1. Ag₂WSe₄ [I-42m]: r2SCAN+rVV10 density 6.36 g/cm³, energy above competing phases 89 meV/atom, cohesive energy 3.87 eV/atom
2. (110) pyrite-type PtAs₂ surface: r²SCAN surface energy 1.5 J/m2
3. SnS [P4₁2₁2]: r2SCAN+rVV10 net moment 0.0 μB/atom
4. rock-salt LaAs: r2SCAN+rVV10 volume 29 Å³/atom; vs lab value: volume = 28.72 Å³/atom (diffraction)
5. CrB-type ZrSi: r²SCAN shear modulus 98 GPa, Young's modulus 242 GPa
6. Bi2ZnTiO6 [I4mm]: r2SCAN+U energy of formation -2.0 eV/atom
7. ordered In₀.₅Al₀.₅Te [R3m]: HSE06 calculated band gap 1.5 eV
8. (001) PmCu₂BS₄ surface [I-42m]: r²SCAN surface energy 0.6 J/m2
9. Mo₂O₅Cl₂ [Cmc2₁]: r²SCAN calculated band gap 2.3 eV
10. K₈Ni₃H₁₂Br₂ [Pm-3m]: HSE06 calculated least direct gap 3.64 eV
11. GaAlO₃ [R-3]: r2SCAN with the gap of HSE06, with independent particles highest principal long-wave refractive index 1.82, energy of the single oscillator that stands for its dispersion 12.8 eV
12. Ba4Re6O19 [I23], (100) surface: r²SCAN work function 3.2 eV
13. SiC [P6₂22]: r2SCANh static permittivity 18; vs lab value: SiC (cubic): static permittivity = 9.72 (298 K, from infrared)
14. Pt2SiS6 [Pnnm]: r2SCAN+rVV10 energy of formation -0.3 eV/atom
15. K₂AgAu [Cmcm]: r2SCAN+rVV10 energy of formation -0.1 eV/atom
16. GeAsTe [Pnna], temperature: 300: r2SCAN+rVV10 lattice thermal conductivity along c at 300 K by the Boltzmann equation in r2SCAN 0.56 W/(m K)
17. CrB-type ScSi: r²SCAN mean ε2 of the transitions between bands from 800 to 2500 nm 19.2, mean absorption of a small sphere in water from 700 to 1350 nm 7.7 μm² per μm³, mean absorption of a small sphere in water from 400 to 700 nm 12.8 μm² per μm³
18. (110) VMnCoGa surface [F-43m]: r²SCAN surface energy 1.9 J/m2
19. Mg6Ti2TaO5N4 [P-3m1]: r²SCAN energy of formation -2.3 eV/atom
20. Zr₄Mo₃Tc₅ [P-6m2], spin-orbit: if heavy: r²SCAN phonon-limited resistivity at 300 K along the best direction in r2SCAN, with any correction for spin-orbit coupling 195.74 μΩ cm, ratio of the highest to the lowest resistivity by direction in r2SCAN, with any correction for spin-orbit coupling 1.08, phonon-limited resistivity at 77 K by Ziman's formula in r2SCAN, with any correction for spin-orbit coupling 36.03 μΩ cm, rise of the phonon-limited resistivity with temperature at 300 K in r2SCAN, with any correction for spin-orbit coupling 0.355 % per K, Drude lifetime of the electrons at 300 K in r2SCAN, with any correction for spin-orbit coupling 2.7 fs, plasma energy in r2SCAN, with any correction for spin-orbit coupling 2.96 eV
21. TmHO [P21/c], temperature: 300, mass of: O, mass: 24.0: Boltzmann equation in r2SCAN, with O's mass set to 24 mean lattice thermal conductivity at 300 K by the Boltzmann equation in r2SCAN, with one element's mass changed 21.13 W/(m K), lattice thermal conductivity in its best direction at 300 K by the Boltzmann equation in r2SCAN, with one element's mass changed 27.33 W/(m K), lattice thermal conductivity in its worst direction at 300 K by the Boltzmann equation in r2SCAN, with one element's mass changed 13.40 W/(m K), ratio of the best direction's lattice thermal conductivity to the worst's at 300 K by the Boltzmann equation in r2SCAN, with one element's mass changed 2.04, mean lattice thermal conductivity with one isotope of each element at 300 K by the Boltzmann equation in r2SCAN, with one element's mass changed 21.15 W/(m K), mean width of the phonons, as a share of their frequency, at 300 K by the Boltzmann equation in r2SCAN, with one element's mass changed 1.20 %
22. CuScTe₂ [P3m1]: r2SCAN+rVV10, Reuss's bound at 300 K Reuss bulk modulus at 300 K by r2SCAN with dispersion forces 59.6 GPa
23. La₄O₅ [I4/m]: PBEsol shear modulus 41 GPa, Young's modulus 109 GPa
24. AcZrNbO₆ [P312]: PBE0 volume 15 Å³/atom